Simulation summary

1. K2Na3B3 (I4/mmm): r²SCAN formation energy per atom 0.02 eV/atom
2. Co2N (Pnnm): r²SCAN mean atomic volume 9.2 A^3/atom [measured: volume 9.52 Å³/atom (diffraction)]
3. CrPoI (#12): r2SCAN+rVV10 formation energy per atom -0.42 eV/atom
4. LaScC2 (Pbam): r2SCAN+rVV10 mean atomic volume 16.6 A^3/atom